Computed values

Crystal	Symmetry	Functional	Result	experimental value
CaZn2P2	P-3m1	PBE0	lattice constant a 4.036 Å; c-axis length 6.820 Å	a = 4.038, c = 6.836 Å (diffraction)
tetragonal Na2Ti2Sb2O	I4/mmm	BEEF-vdW	site-resolved spin magnetic moment of Ti 0.43 μB	-